InAlO3 [Pm-3m], at 6 GPa by MACE-MPA-0 (machine-learned potential) => atomic volume 10.0 Å^3/atom
ordered CdS₀.₂Te₀.₈ [R3m, rhombohedral] by GGA-PBEsol => atomic volume 32.2 Å^3/atom
KInHf2O6 [P4/mmm], at 2.5 GPa by r2SCAN meta-GGA => atomic volume 13.2 Å^3/atom
Bi₃Se₄Br [C2/m, monoclinic], +1.6% uniaxial strain along [010] by GGA-PBEsol => atomic volume 28.2 Å^3/atom
VTa₅C₆ [Pmmm, orthorhombic] by PET-MAD-S 1.6 (machine-learned potential) => atomic volume 10.8 Å^3/atom
InCuKS₃ [Imm2, orthorhombic] by revPBE+D3(BJ) => atomic volume 20.7 Å^3/atom
aluminum diboride (AlB₂) [P6/mmm, hexagonal] by GGA-PBE => atomic volume 8.6 Å^3/atom
IrPtCu9Al [Imm2], -1.5% biaxial strain in the (001) plane by MACE-MPA-0 (machine-learned potential) => atomic volume 12.6 Å^3/atom
Ni₆PdMn [P4/mmm, tetragonal] by r2SCAN meta-GGA => atomic volume 11.5 Å^3/atom
PbMgNi₄ [P6̄m2, hexagonal], at 10 GPa by revPBE => atomic volume 13.6 Å^3/atom
VNb₄Ta₃N₈ [Cm, monoclinic] by r2SCAN meta-GGA => atomic volume 10.6 Å^3/atom
NiS [P42/m] by r2SCAN meta-GGA => atomic volume 14.4 Å^3/atom; vs lab value: NiS (R3m): volume = 14.02 Å³/atom (diffraction)